compound; symmetry; measured; theory; result
Ni2InSb; Pmn21; -; SevenNet-0 (machine-learned potential); "shear modulus (Hill average) 17.46 GPa; Young's modulus (Hill average) 49.67 GPa"
ZrWN2; P-6; -; PET-MAD-S 1.6 (machine-learned potential); "shear modulus (Hill average) 151.1 GPa; Young's modulus (Hill average) 384.7 GPa; elastic constant C11 448.6 GPa; elastic constant C12 203.1 GPa; elastic constant C13 171.4 GPa; elastic constant C33 558.4 GPa"
ordered Na0.5Li0.5NbO3; R3; -; r2SCAN; "shear modulus (Hill average) 41.55 GPa; Young's modulus (Hill average) 107.5 GPa; elastic constant C11 218.5 GPa; elastic constant C12 111.6 GPa; elastic constant C13 25.94 GPa; elastic constant C33 107.3 GPa"
ordered Ta0.5Nb0.5Ru; P4/mmm; -; PET-MAD-S 1.6 (machine-learned potential); "shear modulus (Hill average) 49.55 GPa; Young's modulus (Hill average) 137.0 GPa; elastic constant C11 318.0 GPa; elastic constant C12 125.5 GPa; elastic constant C13 150.8 GPa; elastic constant C33 262.2 GPa"
LaAg2; Fd-3m; -; PET-OMAD-S (machine-learned potential); "shear modulus (Hill average) 14.42 GPa; Young's modulus (Hill average) 40.50 GPa; elastic constant C11 90.33 GPa; elastic constant C12 60.69 GPa; elastic constant C44 14.16 GPa; Poisson's ratio (Hill average) 0.404"
ordered Al0.75In0.25P0.25As0.5Sb0.25; Pmm2; -; PBE; "shear modulus (Hill average) 34.29 GPa; Young's modulus (Hill average) 86.46 GPa; highest zone-centre vibration of the computed cell 408.4 cm⁻¹; energy of mixing from In4PAs2Sb and Al4PAs2Sb in the Pmm2 structure 8.199 meV/atom; Poisson's ratio (Hill average) 0.261; Vickers hardness (empirical estimate) 5.178 GPa"
Al5GaAs6; P31m; -; PBEsol; "shear modulus (Hill average) 38.30 GPa; Young's modulus (Hill average) 97.63 GPa; energy of mixing from GaAs and AlAs in the P63mc structure 1.585 meV/atom"
In2Ga3AlAs3P3; Cm; -; GFN1-xTB (tight binding); "shear modulus (Hill average) 29.65 GPa; Young's modulus (Hill average) 77.30 GPa; highest zone-centre vibration of the computed cell 404.8 cm⁻¹; Poisson's ratio (Hill average) 0.303; Vickers hardness (empirical estimate) 4.478 GPa; longitudinal speed of sound in a polycrystal 4.775 km/s"
Mg6SeTe5; P3m1; -; MACE-MPA-0 (machine-learned potential); "shear modulus (Hill average) 12.39 GPa; Young's modulus (Hill average) 33.37 GPa; elastic constant C11 53.54 GPa; elastic constant C12 29.69 GPa; elastic constant C13 24.26 GPa; elastic constant C33 62.45 GPa"
CsNa4Ba; P-6m2; -; PET-MAD-S 1.6 (machine-learned potential); "shear modulus (Hill average) 3.06 GPa; Young's modulus (Hill average) 7.89 GPa; elastic constant C11 10.58 GPa; elastic constant C12 4.48 GPa; elastic constant C13 3.80 GPa; elastic constant C33 10.33 GPa"
BaSeS; Cc; -; PBEsol; "shear modulus (Hill average) 12.47 GPa; Young's modulus (Hill average) 33.69 GPa"
Mg2ZnCd3O6; Cm; -; PBEsol; "shear modulus (Hill average) 26.96 GPa; Young's modulus (Hill average) 74.85 GPa; highest zone-centre vibration of the computed cell 566.0 cm⁻¹; energy of mixing from MgZn2O3 and MgCd2O3 in the P3m1 structure 7.477 meV/atom; Poisson's ratio (Hill average) 0.388; longitudinal speed of sound in a polycrystal 5.195 km/s"
ordered In0.5Ga0.5N; P-4m2; -; PBE; "shear modulus (Hill average) 71.60 GPa; Young's modulus (Hill average) 183.9 GPa; energy of mixing from GaN and InN in the F-43m structure 48.01 meV/atom; Poisson's ratio (Hill average) 0.284; longitudinal speed of sound in a polycrystal 6.097 km/s; transverse speed of sound in a polycrystal 3.348 km/s"
ordered In0.3Ga0.3Al0.4Sb; Pm; -; PET-OMAD-S (machine-learned potential); "shear modulus (Hill average) 24.96 GPa; Young's modulus (Hill average) 63.62 GPa; highest zone-centre vibration of the computed cell 319.4 cm⁻¹; energy of mixing from Ga3Al2Sb5 and In3Al2Sb5 in the Cm structure 2.765 meV/atom"
Ge5C3; P-43m; -; MACE-MPA-0 (machine-learned potential); "shear modulus (Hill average) 60.06 GPa; Young's modulus (Hill average) 161.9 GPa; highest zone-centre vibration of the computed cell 537.8 cm⁻¹; energy of mixing from C and Ge in the Fd-3m structure 505.0 meV/atom; Poisson's ratio (Hill average) 0.348; Vickers hardness (empirical estimate) 9.069 GPa"
cubic SrTiO3; -; shear modulus = 112.8 GPa (pulse-echo ultrasonics at ambient conditions), Young's modulus = 267 GPa, C11 = 322 GPa (cubic perovskite, resonant ultrasound spectroscopy), C12 = 100.64 GPa (cubic, single crystal, 298 K), C44 = 123.6 GPa (cubic, single crystal); LDA; "shear modulus (Hill average) 125.5 GPa; Young's modulus (Hill average) 312.3 GPa; elastic constant C11 386.2 GPa; elastic constant C12 112.5 GPa; elastic constant C44 118.4 GPa"